Simulation summary

Within MACE-MPA-0 (machine-learned potential), PtNi<sub>2</sub> (#65) is found to have a cell volume per atom of 13 Å³/atom.
Within GGA-PBE, Sb<sub>2</sub>S<sub>3</sub> (antimony(III) sulfide) (#169) (at 2 GPa) is found to have a calculated VBM–CBM gap of 1.0 eV. In the lab, Sb2S3 (Pnma) at ambient pressure shows a band gap of 1.78 eV (298 K, direct).
A two-dimensional structure of ZrSSe was studied in GGA-PBE (remark: doubtful), where its conduction band minimum below the vacuum level equals 5.3 eV.
MgZnO<sub>2</sub> (#156) was studied in GGA-PBE, where its ρ equals 4.114 g/cm³, its avg. NN distance r<sub>NN</sub> equals 1.996 angstrom, its lattice parameter along the a axis equals 3.300 angstrom, its unit-cell parameter c equals 5.208 angstrom and its minimum distance from Zn to any other atom equals 2.009 angstrom.
BaSrF<sub>2</sub>Cl<sub>2</sub> (#74) was studied in PBE+D3, where its calculated E<sub>g</sub> (direct) equals 5.656 eV.
Within PET-OMAD-S (machine-learned potential), YSc<sub>2</sub>InN<sub>4</sub> (#67) is found to have a VRH shear modulus G of 119.2 GPa, a Hill-averaged Young's modulus of 292.8 GPa, a highest zone-center phonon frequency of the computed cell of 616.9 1/cm and an energy difference ΔE with respect to the I-4m2 ordered configuration of -5.645 meV per atom.
Within r²SCAN, Ir<sub>2</sub>GeSi (#31) (-1% uniaxial strain along [100]) is found to have a DOS within ~0.2 eV of E<sub>F</sub> of 0.417 states/eV per atom.
Within rev-vdW-DF2, SnSe (tin(II) selenide) (#194) is found to have a bulk modulus B of 46 GPa. Measurements on SnSe (alpha-SnSe, GeS type, orthorhombic Pnma) find a bulk modulus of 31.1 GPa (synchrotron powder XRD in DAC).
BAlSb<sub>2</sub> (#160) (+0.5% biaxial strain in the (0001) plane) was studied in MACE-MPA-0 (machine-learned potential), where its strain energy per atom equals 0.309 meV per atom and its half-trace of the in-plane stress tensor (compression negative) equals 0.415 GPa.
Within SevenNet-l3i5 (machine-learned potential), marcasite-type ruthenium diphosphide (at 12 GPa) is found to have a cell volume per atom of 14 Å³/atom. As measured, RuP2 (Pnnm) at ambient pressure has a volume of 14.42 Å³/atom (diffraction).
Within GW (G0W0 from LDA), AgCuO (#67) (remark: doubtful: the step to a band edge, which was taken from another method's bands, may not hold here) is found to have a calculated VBM–CBM gap of 0.9 eV.
Within PET-OMAD-S (machine-learned potential), Hf<sub>5</sub>Zr<sub>2</sub>N<sub>7</sub> (#12) (at 6 GPa) is found to have a cell volume per atom of 11 Å³/atom.
Within r²SCAN, AlSb (aluminum antimonide) is found to have a ρ of 4.178 g/cm³, an avg. NN distance r<sub>NN</sub> of 2.678 angstrom, a lattice parameter along the a axis of 6.184 angstrom and an average distance from the Al site to its 4 nearest neighbors of 2.678 angstrom. As measured, it has a density of 4.26 g/cm³ (300 K) and a = 6.13 Å (single crystal, 300 K).
Na<sub>2</sub>Sb<sub>2</sub>O<sub>3</sub>S<sub>3</sub> (#146) was studied in LDA, where its DOS within ~0.2 eV of E<sub>F</sub> equals 0.158 states/eV per atom.
Within rigid-ion Morse (force field), Ba<sub>2</sub>ZrSnO<sub>6</sub> (#225) (+1% biaxial strain in the (001) plane) is found to have a strain energy per atom of 2.973 meV per atom and a half-trace of the in-plane stress tensor (compression negative) of 3.225 GPa.
Within optB88-vdW, Sn3GeSe4 (Pm) (+1% biaxial strain in the (001) plane) is found to have a strain energy per atom of 1.321 meV per atom and a half-trace of the in-plane stress tensor (compression negative) of 0.732 GPa.
Within GGA-PBEsol, P<sub>3</sub>Sb (#6) is found to have a lowest optical phonon frequency at Γ (imaginary shown as negative) of 94.69 1/cm.
BaAl<sub>2</sub>TiO<sub>6</sub> (#155) (at 4.5 GPa) was studied in GGA-PBE, where its lattice parameter along the a axis equals 5.301 angstrom, its unit-cell parameter c equals 13.34 angstrom, its ρ equals 5.143 g/cm³ and its avg. NN distance r<sub>NN</sub> equals 1.931 angstrom.
Within rev-vdW-DF2, PbMoSe<sub>4</sub> (#156) is found to have a cell volume per atom of 23 Å³/atom.
HfTiCSi (#31) (+1.2% biaxial strain in the (001) plane) was studied in PET-OMAD-S (machine-learned potential), where its cell volume per atom equals 13 Å³/atom.
In<sub>4</sub>Sb<sub>3</sub>P (#215) (-0.75% uniaxial strain along [110]) was studied in MACE-MPA-0+D3(BJ) (machine-learned potential), where its strain energy per atom equals 0.279 meV per atom and its σ (uniaxial, tension positive) equals -0.369 GPa.
Within GGA-PBEsol, a two-dimensional structure of CuTeMoO<sub>6</sub> is found to have a maximum spin magnetic moment on a single atom of 0.617 μB.
Cd<sub>2</sub>SeTe (#156) was studied in LDA, where its stiffness matrix element C44 equals 12.79 GPa, its ν<sub>H</sub> equals 0.364, its polycrystalline longitudinal sound velocity equals 3.460 km s⁻¹, its S-wave velocity of the polycrystalline material equals 1.599 km s⁻¹ and its elastic Debye temperature θ<sub>D</sub> equals 173.2 K.
Ir<sub>5</sub>Ge<sub>2</sub>Si<sub>3</sub> (#123) was studied in GGA-PBEsol, where its ρ equals 14.46 g/cm³, its avg. NN distance r<sub>NN</sub> equals 2.572 angstrom, its lattice parameter along the a axis equals 2.853 angstrom, its unit-cell parameter c equals 16.80 angstrom and its mean first-shell distance ⟨R⟩ for the Ir site equals 2.745 angstrom.
Within GGA-PBE, FeNi<sub>2</sub>O<sub>4</sub> (#227) (-0.8% biaxial strain in the (001) plane) (remark: doubtful) is found to have a ρ of 5.926 g/cm³, an avg. NN distance r<sub>NN</sub> of 1.859 angstrom, a d<sub>min</sub>(O–first shell) of 1.808 angstrom, a d<sub>max</sub> from O to its first coordination shell of 2.009 angstrom and an out-of-plane strain ε<sub>⊥</sub> for the (001) orientation of 1.255 %.
BC8 germanium (at 8 GPa) was studied in rSCAN, where its DOS within ~0.2 eV of E<sub>F</sub> equals 0.131 states/eV per atom and its ΔH relative to the diamond-cubic phase equals 84.75 meV per atom.
Within HSE06, Sn<sub>2</sub>S<sub>3</sub>Se (#156) is found to have a calculated VBM–CBM gap of 1.3 eV.
Within PBE+rVV10L, WMoSe2Te2 (P-6m2) (+1.5% uniaxial strain along [1-100]) is found to have an electron effective mass of 0.47 m_e.
Sc<sub>4</sub>InN<sub>5</sub> (#12) (+1.6% biaxial strain in the (001) plane, other dimensions held) was studied in GGA-PBE, where its half-trace of the in-plane stress tensor (compression negative) equals 6.813 GPa.
Within optB86b-vdW+U, Li<sub>4</sub>TaBiV<sub>2</sub>O<sub>12</sub> (#146) (+2.4% biaxial strain in the (0001) plane, other dimensions held) is found to have a calculated E<sub>g</sub> (direct) of 1.621 eV.
Sc<sub>3</sub>Al<sub>2</sub>N<sub>5</sub> (#166) was studied in GGA-PBE, where its lattice parameter along the a axis equals 3.086 angstrom, its unit-cell parameter c equals 37.49 angstrom, its ρ equals 4.170 g/cm³, its avg. NN distance r<sub>NN</sub> equals 2.156 angstrom, its d<sub>min</sub>(N–first shell) equals 2.112 angstrom and its d<sub>max</sub> from N to its first coordination shell equals 2.222 angstrom.
WMo<sub>3</sub>Te<sub>8</sub> (#6) (+3% biaxial strain in the (001) plane) was studied in PBE+D3(BJ), where its d<sub>max</sub> from Mo to its first coordination shell equals 2.977 angstrom and its out-of-plane strain ε<sub>⊥</sub> for the (001) orientation equals -2.648 %.